Computed values

- FeNiB2 (Amm2), +1.5% uniaxial strain along [100]: PBE calculated energy gap 0.0 eV
- Pb8S3Se5 (P2/m): PET-OMAD-S (machine-learned potential) heat of formation -0.5 eV per atom
- CdZnTe2 (P3m1), -0.5% biaxial strain in the (0001) plane: PBE atomic volume 32 Å³ per atom
- TiV2NbO8 (Pm, monoclinic), +3% uniaxial strain parallel to [001]: PBEsol net magnetic moment μ 0.2 μB per atom
- α-CuInSe2: PBE+D4 atomic volume 25 Å³ per atom; vs lab value: volume 24.26 Å³/atom (diffraction)
- Eu2Ir4AlSi4 (Cmcm, orthorhombic): PBE+U heat of formation -0.8 eV per atom
- wurtzite AlP: HSE03 calculated minimum vertical band gap 2.964 eV; vs lab value: AlP (F-43m): smallest direct gap 3.62 eV
- Al6Se5S, freestanding sheet, ε_biax = +2% in plane: HSEsol ionization potential (IP) 6.4 eV
- wurtzite InSb (P63mc), +2% biaxial strain in the (0001) plane, other dimensions held: LDA (remark: without LO-TO splitting) highest Γ-point phonon frequency 169 cm⁻¹; vs lab value: unstrained InSb (F-43m): highest zone-centre phonon 184.8 cm⁻¹
- MnFeCo3Ni3 (P4mm, tetragonal), +2% uniaxial strain parallel to [110]: PBEsol net magnetic moment μ 1.4 μB per atom
- ordered SnS1.25Se0.75 (R3m, rhombohedral), -1.5% uniaxial strain parallel to [1-100]: PBEsol calculated minimum vertical band gap 0.425 eV; vs lab value: unstrained SnS1.25Se0.75 (alloy, P-3m1): optical gap 1.71 eV (300 K, piezoreflectance)
- Si2CGe (I-42d), +1% biaxial strain in the (001) plane: PET-MAD-S 1.6+D3(BJ) (machine-learned potential) strain-induced change in total energy 2.067 meV per atom, mean in-plane stress (negative in compression) 2.230 GPa
- Cd3SeTe2 (P63mc): SevenNet-l3i5 (machine-learned potential) (remark: without LO-TO splitting) highest Γ-point phonon frequency 168 cm⁻¹
- LiCuF2 (P4/mmm, tetragonal): PBE+D3(BJ) average band velocity magnitude at E_F 2.033 10⁵ m/s
- Na2Mg2CS (P4mm, tetragonal), (001) in-plane biaxial strain of +1.5%, no out-of-plane cell relaxation: PW91 effective mass of electrons 0.18 mₑ
- rutile VO2 (P42/mnm, tetragonal), +2% [001] uniaxial strain, lateral dimensions fixed: PBEsol net magnetic moment μ 0.3 μB per atom
- CoPt2Ni (Cmmm, orthorhombic): PBE lattice parameter along the a axis 5.419 Å, b-axis lattice constant 7.335 Å, unit-cell parameter c 2.708 Å, D_calc 15.67 g/cc, ⟨d_NN⟩ 2.652 Å
- NbMoS3Se (P3m1): MACE-MPA-0 (machine-learned potential) (remark: doubtful: it includes the strain energy of another functional's geometry) heat of formation -0.9 eV per atom
- ZrGeSiO6 (P2, monoclinic): r2SCAN atomic volume 18 Å³ per atom
- ordered Mg0.5Cd0.5Ni2O4 (I-4m2, tetragonal): PET-OMat-S (machine-learned potential) arithmetic mean of the Voigt and Reuss shear moduli 50.01 GPa, Young's modulus (Voigt–Reuss–Hill average) 132.9 GPa, second-order elastic constant C11 230.7 GPa, second-order elastic constant C12 50.77 GPa, second-order elastic constant C13 109.4 GPa, second-order elastic constant C33 163.6 GPa
- ordered Pd2Ge0.5Si0.5 (P-6, hexagonal): PET-OMAD-S (machine-learned potential) K_0 176 GPa
- CuAl2SiO6 (P-3m1, trigonal): PBE+D3(BJ) net magnetic moment μ 0.1 μB per atom
- 6H-SiC (P63mc, hexagonal), at 12 GPa, starting from the P63mc structure (form 2): PBE (remark: doubtful: it includes the strain energy of another functional's geometry) enthalpy relative to the P63mc phase (form 1) 0.030 meV per atom
- ZrWTe8 (P422, tetragonal): MACE-MPA-0 (machine-learned potential) atomic volume 30 Å³ per atom
- NbMoPt6 (P-6m2, hexagonal), -2% uniaxial strain parallel to [0001]: r2SCAN lattice parameter along the a axis 5.581 Å, unit-cell parameter c 4.555 Å, D_calc 18.37 g/cc, ⟨d_NN⟩ 2.738 Å, shortest Pt–neighbor distance in the first coordination shell 2.705 Å, maximum distance from Pt to its first-shell neighbors 2.876 Å
- SnGeRhVTe6, freestanding sheet, ε_biax = +1.2% in plane: PBE largest local magnetic moment (spin contribution) 1.791 μ_B, strain-induced change in total energy 2.204 meV per atom, mean in-plane 2D stress (positive = tensile) 0.773 N/m
- ZrTiSe4, sheet: PBE lattice parameter along the a axis 3.675 Å, b-axis lattice constant 6.368 Å, ⟨d_NN⟩ 2.606 Å, thickness between the outermost atoms 3.180 Å, shortest Zr–neighbor distance in the first coordination shell 2.684 Å, maximum distance from Zr to its first-shell neighbors 2.684 Å
- CaGa2 (P63/mmc, hexagonal), under biaxial strain of -1% in the (0001) plane: PBEsol density of electronic states g(E) within roughly 0.2 eV on either side of the Fermi level 0.123 states/eV per atom, strain-induced change in total energy 1.788 meV per atom, mean in-plane stress (negative in compression) -1.473 GPa
- ordered CuSn0.5Ge0.5O3 (R3, rhombohedral): PBE atomic volume 11 Å³ per atom
- HfTaAlC (P-6m2, hexagonal): PET-OMAD-S (machine-learned potential) atomic volume 15 Å³ per atom
- Mn6O11F (Amm2, orthorhombic): r2SCAN largest local magnetic moment (spin contribution) 3.400 μ_B
- MgPb2S2Se (Imm2, orthorhombic), under biaxial strain of +0.5% in the (100) plane: PBE (remark: doubtful) directionally averaged hole effective mass (harmonic mean) 0.345 mₑ